Computed values

- WP in P63/mmc: r2SCAN meta-GGA V/N 14.5 Å³/atom; vs measured: WP (Pnma): volume = 14.39 Å³/atom (diffraction)
- cubic Mn4ZrHf in F-43m, magnetic configuration: parallel: WC computed VBM–CBM gap 0.00 eV
- orthorhombic Cu4Lu3YC4 in Cmmm: SevenNet-l3i5 (machine-learned potential) isotropic aggregate VS 2.471 km/s, Debye temperature (elastic) 331.0 K
- Be4OsGe in F-43m: MACE-MPA-0 (machine-learned potential) compression modulus 305 GPa
- SrLiSn in P-6m2: DFT (PBEsol) mean density of states in a window of roughly ±0.2 eV centred on EF 0.250 states/eV per atom
- tetragonal In2Ba3O6 in I4/mmm: DFT-LDA (remark: doubtful: it includes the strain energy of another functional's geometry) ΔEf -2.65 eV atom⁻¹
- trigonal W3S2Se2Te2 in P3m1: r2SCAN+D3(BJ) computed VBM–CBM gap 0.71 eV
- rhombohedral Cd4MgS3Se2 in R3m: MACE-MPA-0 (machine-learned potential) V/N 27.1 Å³/atom